Q: What does r²SCAN give for LiZr2ON2 [I4/mmm]?
A: The volume per atom is 11.2 Å³ per atom.

Task: estimate the phonons alone in r²SCAN, at 300 K result for AgInMg2 [P4/mmm, no. 123] (spin-orbit: if heavy).
Answer: ρ_ph(300 K) from r2SCAN with any SOC correction 8.32 μΩ-cm and electronic mean free path ℓ at T = 300 K from r²SCAN, with any spin–orbit coupling correction included 12.8 nm

Q: What does r²SCAN give for an AgO3W(211) slab [Pm-3m, no. 221] (remark: perhaps lowered by a distortion)?
A: The surface energy is 1.01 J/m2.

Task: estimate the r²SCAN+rVV10 result for Ba3Cs [Fm-3m, no. 225] (remark: the magnetic order is undecided).
Answer: largest local moment 0.26 Bohr magnetons, μ_0M_s 0.00 T and magnitude of the spin polarisation P at the Fermi energy 0.00 %

Q: What does r²SCAN give for Ho6IrO12 [R-3] (remark: 4f levels left out)?
A: The calculated energy band gap is 0.96 eV.

Q: What does r²SCAN give for BeWO4 [I41/amd]?
A: The D_calc is 7.91 g/cc, the ΔE vs. competing phases is 97 meV atom⁻¹ and the atomization energy per atom is 6.29 eV/atom.

Task: estimate the r²SCAN+rVV10 result for AsB3Se2 [P63mc, no. 186].
Answer: magnetic moment per atom 0.00 μB per atom

Task: estimate the HSE result for CsHf2Ni3ScTe6 [P31m, no. 157].
Answer: calculated minimum direct band gap 1.57 eV and calculated E_gap with SO coupling 0.88 eV

Task: estimate the HSE result for boron monophosphide [R3m, no. 160].
Answer: volume per atom 11.6 Å³ per atom
In the lab, BP (F-43m) shows a volume of 11.77 Å³/atom (diffraction).

Task: estimate the HSE result for delafossite copper indium oxide [R-3m, no. 166].
Answer: strongest IR peak position in HSE06 373 1/cm, HSE06 integrated intensity of the strongest infrared band 1107 km/mol per formula unit, volume-normalized sum of all IR mode intensities calculated with HSE06 32.23 km/mol per Å³, fraction of the total IR intensity in the strongest line (HSE06) 63 % and highest Γ-point phonon frequency without LO–TO splitting (HSE06) 675 1/cm
As measured, it has a highest zone-centre phonon of 678 cm⁻¹ (3-layer polytype, powder, Raman).

Task: estimate the r²SCAN result for NaBa3Hf2Nb2O12 [P-4m2].
Answer: magnetic moment per atom 0.00 μB per atom

Task: estimate the r²SCAN result for an As2CuLa3Te2(110) slab [Fdd2, no. 43].
Answer: surface energy 0.75 J/m2

Task: estimate the full matrix elements in PBEsol, on HSE06's bands result for WMoSe4 [P-6m2] (carriers: holes).
Answer: mobility of holes computed using the full matrix elements 1100 cm²/Vs

Task: estimate the r²SCAN, averaged at 300 K, over all directions result for lutetium trichloride [R-3c, no. 167].
Answer: mean hole effective mass m_h* 2.17 m₀

Q: What does r²SCAN give for a La2Mn3Sn3Sr(001) slab [P4/nmm, no. 129]?
A: The work function is 1.93 eV.

Task: estimate the HSE result for sodium orthophosphate [I-42m, no. 121].
Answer: calculated energy band gap 5.70 eV

Task: estimate the r²SCAN result for perovskite O3SrV.
Answer: smallest principal plasma frequency ħω_p 3.26 eV, ratio of the two largest principal plasma energies (smaller/larger) 1, solar-weighted absorptance of a planar surface 67 %, visible light transmission (VLT) at 10 nm film thickness 92 %, −ε_1/ε_2 at 633 nm 0.00 and reflectivity R(λ = 633 nm) 10 %

Task: estimate the r²SCAN result for Ge2Ta2Tc5 [I4/mmm, no. 139].
Answer: magnetic moment per atom 0.00 μB per atom

Task: estimate the r²SCAN+rVV10 result for Au3SbSn2 [P63/mmc, no. 194].
Answer: shear modulus 21 GPa and modulus of elasticity 58 GPa

Q: What does r²SCAN give for La2OSn [P4/nmm, no. 129]?
A: The magnetic moment per atom is 0.00 μB per atom.

Task: estimate the r²SCAN result for a Mn5Pt7(010) slab [Pmmm, no. 47].
Answer: surface energy 2.04 J/m2

Task: estimate the isotropic Eliashberg theory in r²SCAN result for NO3Sc4 [Pm-3m, no. 221] (spin-orbit: if heavy).
Answer: r2SCAN superconducting transition temperature from isotropic Eliashberg theory including any spin-orbit correction 4.6 K

Q: What does r²SCAN give for ordered Ga0.75Al0.25 [P42/mnm, no. 136]?
A: The calculated energy band gap is 0.00 eV.

Q: What does r²SCANh give for AsGaSi [P212121, no. 19]?
A: The optical dielectric constant is 17.33, the lowest optical phonon frequency at Γ is 64 1/cm and the highest zone-centre phonon wavenumber with the longitudinal-optical (LO) correction is 403 1/cm.